Calculated properties

At the GGA-PBE level, LaCo₄C (space group P6/mmm) shows a ΔHf of -0.08 eV per atom.
At the GGA-PBE level, a 2D form of MoS₂ (isotropic in-plane strain of +1%) shows an electron affinity χ of 4.41 eV.
At the GGA-PBEsol level, BaZrGe₂O₇ (space group Imma) shows a ΔHf of -2.36 eV per atom.
At the GGA-PBE level, c-HfO₂ (under 16 GPa) shows a volume of 10.1 Å³ per atom. When HfO2 (Fm-3m) at ambient pressure is measured, the volume is 11.15 Å³/atom (diffraction).
According to PET-OMat-S (machine-learned potential), Fe₆Co₆PtNi (space group P4mm) (+1% biaxial (100) strain at constant perpendicular cell length) has a strain energy of 2.699 meV atom⁻¹ and an average in-plane normal stress (+ tensile, − compressive) of 3.619 GPa.
At the PBE+D3(BJ) level, beta-BiI (space group C2/m) (+1.5% biaxial strain in the (001) plane) shows a calculated minimum direct band gap of 0.520 eV. Experimentally, unstrained BiI (C2/m) has a band gap of 0.09 eV (ARPES).
At the GGA-PBEsol level, TaNbC2 (space group R-3m) (+1.2% biaxial strain in the (0001) plane) shows a volume of 11.2 Å³ per atom.
According to GGA-PBEsol, CaCu5 (space group P6/mmm) has a volume of 14.5 Å³ per atom.